HSE06 gives As4 Hg1 Sc4 Se1 [R3m] a lowest zone-center optical phonon frequency (negative if imaginary) of 16.02 cm^-1.
HSE06 predicts that Zr5In [Cmmm] has a ΔEf of -0.15 eV atom⁻¹.
r²SCAN gives Cu2 Te4 V1 Y1 [P2/m] a D_calc of 6.066 g/cc, a mean distance to the closest neighbouring atom of 2.656 Å, a unit-cell edge length a of 6.846 Å, a length of lattice vector b of 4.257 Å, a cell length c of 7.310 Å and an angle β between the conventional lattice vectors a and c of 92.88 degrees.
HSE12 gives Al4 Cu1 Rh2 [P4/mmm] (remark: doubtful) a D(E) averaged from about 0.2 eV below to about 0.2 eV above EF of 0.324 states/eV per atom.
r²SCAN0 predicts that Ga1 In1 N2 [R3m] (+2% (0001) biaxial strain, out-of-plane dimension fixed) has a computed minimum vertical band gap of 2.017 eV. In experiments on In0.5Ga0.5N (alloy, wurtzite, P63mc), the band gap is 1.75 eV (film, 295 K, optical absorption).
r²SCAN predicts that BeZnTeS [Pm] has an average nearest-neighbor distance around Te (CN = 4) of 2.500 Å and an average nearest-neighbor distance around S (CN = 4) of 2.292 Å.
PBEsol+D3(BJ) gives Al2 Cu1 Ga1 La1 [I4mm] (+1.5% biaxial strain parallel to (001)) a D(E) averaged from about 0.2 eV below to about 0.2 eV above EF of 0.287 states/eV per atom, an energy difference ΔE with respect to the unstrained lattice of 3.508 meV atom⁻¹ and an average in-plane normal stress (+ tensile, − compressive) of 2.053 GPa.
r²SCAN+rVV10 predicts that Be1 C2 [P4_2/mnm] has an atomic volume of 9.6 Å3/atom.
r²SCAN predicts that Al1 B2 Fe1 O6 [R-3] (remark: not the ground state; without LO-TO splitting) has an ω_max(Γ) of 1243 cm^-1.
HSE06 gives Fr2CsRbPt2H4 [Amm2] a ΔEf of -0.32 eV atom⁻¹.
GGA-PBEsol predicts that Al1 Te1 [I4/mcm] has a maximum phonon frequency at Γ (simulation cell) of 329.1 cm^-1.
r²SCAN predicts that Au2 Ga1 Mg1 Zn1 [P3m1] has an atomic volume of 18.2 Å3/atom.